{"compound": "tetragonal yttrium orthoniobate", "space_group": "I-4m2", "system": "uniaxial strain ε = +2% along [110]", "method": "HSE06@PBE", "calculated smallest direct gap [eV]": 4.214, "observed": "unstrained YNbO4 (C2/c): band gap 4.1 eV"}
{"compound": "Pb2TiSnO6", "space_group": "Pmm2", "method": "HSEsol", "calculated smallest direct gap [eV]": 3.347}
{"compound": "GeSi5", "space_group": "P3m1", "system": "+2.25% biaxial strain in the (0001) plane, other dimensions held", "method": "GW (G0W0@PBE)", "calculated smallest direct gap [eV]": 1.527}
{"compound": "tetragonal SrPbHf2O6", "space_group": "P4/mmm", "system": "same cell size and shape as SrPbTi2O6", "method": "HSEsol", "calculated smallest direct gap [eV]": 4.953}
{"compound": "trigonal ordered ZnS0.5Se0.5", "space_group": "P3m1", "method": "PBE0@PBE", "calculated smallest direct gap [eV]": 3.181}
{"compound": "4H-zinc monoselenide", "method": "HSE06@PBE", "calculated smallest direct gap [eV]": 2.401, "observed": "ZnSe (F-43m): band gap 2.7 eV (p-type)"}
{"compound": "monoclinic KH2PO3S", "space_group": "Cm", "system": "(010) in-plane biaxial strain of -0.5%", "method": "LDA", "calculated smallest direct gap [eV]": 4.506}
{"compound": "monoclinic silicon(IV) oxide", "space_group": "Cc", "system": "uniaxial strain ε = -3.6% along [010]", "method": "HSE06@PBE", "calculated smallest direct gap [eV]": 7.629, "observed": "unstrained SiO2 (P42/mnm): optical gap 8.75 eV (single crystal, 290 K, optical absorption threshold)"}
{"compound": "monoclinic ordered GaSe0.25S0.75", "space_group": "Pm", "method": "GW (G0W0@PBE)", "calculated smallest direct gap [eV]": 2.889}
{"compound": "vacancy-ordered double perovskite Cs2TeCl6", "space_group": "Fm-3m", "method": "HSE06@PBE", "calculated smallest direct gap [eV]": 3.626}
{"compound": "monoclinic zirconium chloride", "space_group": "P2/c", "system": "external pressure of 8 GPa", "method": "GLLB-SC", "calculated smallest direct gap [eV]": 5.045}
{"compound": "monoclinic CdZn5O6", "space_group": "Cm", "system": "uniaxially strained by +1.6% along [001], zero transverse strain", "method": "PBEsol", "calculated smallest direct gap [eV]": 0.353}
{"compound": "Nb2O5", "space_group": "Cmmm", "system": "+2.4% uniaxial strain along [100]", "method": "HSE06@PBE", "calculated smallest direct gap [eV]": 3.969, "observed": "unstrained Nb2O5 (orthorhombic, Pbam): band gap 3.5 eV"}
{"compound": "orthorhombic ordered Sn0.5Si0.5O2", "space_group": "Pmn21", "system": "(001) in-plane biaxial strain of +1%", "method": "HSE06@PBE", "calculated smallest direct gap [eV]": 3.404}
{"compound": "monoclinic TaBiV2O10", "space_group": "Pm", "method": "PBE", "remark": "doubtful: the gap is so narrow that the bands may be crossed or inverted", "calculated smallest direct gap [eV]": 0.866}
{"compound": "SnGeSi2O8", "space_group": "C2", "system": "+1.6% uniaxial strain along [100], other dimensions held", "method": "HSE06@PBE", "calculated smallest direct gap [eV]": 5.344}
{"compound": "cubic ordered CdTe0.75Se0.25", "space_group": "P-43m", "method": "HSE06+D3(BJ)", "calculated smallest direct gap [eV]": 1.550}
{"compound": "cubic sodium iodide", "space_group": "Fm-3m", "method": "PBEsol", "calculated smallest direct gap [eV]": 3.584, "observed": "band gap 5.8 eV"}
{"compound": "wurtzite indium monoarsenide", "system": "external pressure of 1 GPa", "method": "HSE06", "calculated smallest direct gap [eV]": 0.290, "observed": "InAs (wurtzite, P63mc): band gap 0.48 eV (nanostructure, 10 K, polarized photocurrent spectroscopy)"}
{"compound": "tetragonal yttrium orthotantalate", "space_group": "P-4m2", "system": "external pressure of 5 GPa", "method": "HSE06@PBE", "calculated smallest direct gap [eV]": 4.844, "observed": "YTaO4 (C2/c) at ambient pressure: band gap 5.0 eV (transmittance)"}
{"compound": "monoclinic ordered MgSnS1.5Se0.5", "space_group": "Pm", "method": "LDA", "calculated smallest direct gap [eV]": 0.543}
{"compound": "monoclinic SnGeSiS6", "space_group": "Cc", "system": "external pressure of 3 GPa", "method": "PBE0@PBE", "calculated smallest direct gap [eV]": 3.416}
{"compound": "GeSb2Se2Te2", "system": "2D slab", "method": "PBE", "calculated smallest direct gap [eV]": 0.528}
{"compound": "wurtzite GaN", "space_group": "P63mc", "method": "PBE+D3", "calculated smallest direct gap [eV]": 1.708, "observed": "band gap 3.4 eV (wurtzite, at Γ)"}